Calculated properties

1. AlSb (F-43m): PET-OMAD, harmonic, on a structure that the potential relaxed and DFT didn't (remark: without LO-TO splitting) ω_max(Γ) 309 cm-1 [experiment: highest zone-centre phonon 319 cm⁻¹ (infrared reststrahlen reflectivity)]
2. palmierite-type Ba₃V₂O₈: PET-OMat, harmonic, on a structure that the potential relaxed and DFT didn't (remark: without LO-TO splitting) ω_max(Γ) 837 cm-1
3. wurtzite GaN (P63mc): BLYP (remark: without LO-TO splitting) ω_max(Γ) 637 cm-1 [experiment: highest zone-centre phonon 692 cm⁻¹ (300 K, inelastic x-ray scattering)]
4. brucite Mg(OH)2 (P-3m1): BLYP (remark: without LO-TO splitting) ω_max(Γ) 3735 cm-1 [experiment: highest zone-centre phonon 3696 cm⁻¹ (brucite, powder, FTIR)]
5. Ti₃GeC₂ (P6₃/mmc): vdW-DF-cx (remark: without LO-TO splitting) ω_max(Γ) 676 cm-1 [experiment: highest zone-centre phonon 664 cm⁻¹ (highest Raman-active mode, A1g, Raman spectroscopy)]
6. hausmannite (Mn₃O₄): vdW-DF2 (remark: without LO-TO splitting) ω_max(Γ) 569 cm-1 [experiment: highest zone-centre phonon 660 cm⁻¹ (tetragonal spinel, single crystal, 300 K, Raman scattering)]
7. zinc blende GaSb: HSE06+D3 (remark: without LO-TO splitting) ω_max(Γ) 238 cm-1 [experiment: highest zone-centre phonon 226 cm⁻¹ (by Raman scattering, on a bulk sample)]
8. RbFeMo₂O₈ (P-3m1): r2SCAN+U, harmonic (remark: without LO-TO splitting) ω_max(Γ) 984 cm-1
9. Ti2AlC MAX phase (P63/mmc): optB86b-vdW (remark: without LO-TO splitting) ω_max(Γ) 651 cm-1
10. sylvanite AgAuTe₄: r2SCAN+rVV10, harmonic (remark: without LO-TO splitting) ω_max(Γ) 172 cm-1 [experiment: highest zone-centre phonon 158 cm⁻¹ (300 K, polarized Raman)]
11. rhombohedral Cs₄PbBr₆: PBEsol, harmonic, on the crystal relaxed again in that (remark: without LO-TO splitting) ω_max(Γ) 122 cm-1 [experiment: Cs4PbBr6 (R-3c): highest zone-centre phonon 126 cm⁻¹ (film, Raman spectroscopy)]
12. BiTeI (P3m1): BLYP (remark: it relaxed far from the starting structure; without LO-TO splitting) ω_max(Γ) 135 cm-1 [experiment: highest zone-centre phonon 150 cm⁻¹ (trigonal layered ambient-pressure phase, single crystal, polarised Raman spectroscopy)]